Comparing methods with experiment: lattice constant a

LiCaNiF6 (P-31c). Calculations give 5.142 Å with PBE+U. In the lab it is 5.06 Å (Guinier-de Wolff X-ray powder diffraction).

ThCl4 (I41/a). Calculations give 6.563 Å with HSE06. Experiment gives 6.408 Å (α (tetragonal)).

BaMgBiF (P4/nmm). Calculations give 4.646 Å with HSE06 and 4.667 Å with r2SCAN. Experiment gives 4.636 Å (LaOAgS-type (1111) tetragonal, 293 K, powder XRD).

SrPt3Al2 (P6/mmm). Calculations give 5.621 Å with PBEsol and 5.679 Å with r2SCAN. Experiment gives 5.663 Å (293 K, diffraction).

Ba2MnMoO6 (Fm-3m). Calculations give 8.004 Å with PBEsol. In the lab it is 8.168 Å (diffraction), 8.182 Å (diffraction) and 8.163 Å (1.5 K, high-resolution neutron powder diffraction).

Pb2Bi2Se5 (P-3m1). Calculations give 4.227 Å with r2SCAN+rVV10 and 4.247 Å with rev-vdW-DF2. Measurements give 4.22 Å (Pb2Bi2Se5 type).

NaCrSe2 (R-3m). Calculations give 3.759 Å with r2SCAN, 3.717 Å with PBEsol and 3.777 Å with PBE. In the lab it is 3.732 Å, 3.729 Å (rhombohedral), 3.71 Å (F5_1 type) and 3.708 Å (α-NaFeO2 type, hexagonal axes).

double perovskite Ba2NiMoO6. Calculations give 8.105 Å with PBE, 7.985 Å with PBEsol and 8.044 Å with HSE06. Experiment gives 8.041 Å (295 K, neutron powder diffraction) and 8.049 Å (diffraction).

Cs2AuAgCl6 (Fm-3m). Calculations give 10.16 Å with PBEsol. Experiment gives 10.45 Å (diffraction).

HfB12 (Fm-3m). Calculations give 7.372 Å with r2SCAN and 7.351 Å with PBEsol. Experiment gives 7.377 Å.

U2Ru2Sn (P4/mbm). Calculations give 7.527 Å with r2SCAN. Measurements give 7.482 Å (X-ray diffraction).

CaNi5 (P6/mmm). Calculations give 4.849 Å with PBEsol, 4.935 Å with PBE and 4.884 Å with r2SCAN. Measurements give 4.96 Å (CaCu5 type) and 4.95 Å (D2d).

InSbNi2O6 (R3). Calculations give 5.204 Å with PBEsol and 5.286 Å with PBE+U. Experiment gives 5.217 Å (trigonal corundum-related Ni3TeO6 type, 295 K, hexagonal setting, X-ray powder diffraction) and 5.216 Å (ordered corundum derivative (Ni3TeO6 type), powder, hexagonal setting, quoted from earlier experiment).

TiRh (P4/mmm). Calculations give 2.925 Å with PBE+D3, 2.94 Å with optB86b-vdW and 2.988 Å with LAK. Measurements give 4.173 Å (CuAu type).

CuAlO2 (R-3m). Calculations give 2.807 Å with PBEsol and 2.803 Å with r2SCAN. Measurements give 2.86 Å (delafossite), 2.858 Å (powder X-ray diffraction), 2.863 Å (diffraction) and 2.861 Å (powder X-ray diffraction).

SrBPO5 (P3121). Calculations give 6.875 Å with HSE06. In the lab it is 6.885 Å (trigonal) and 6.849 Å (trigonal).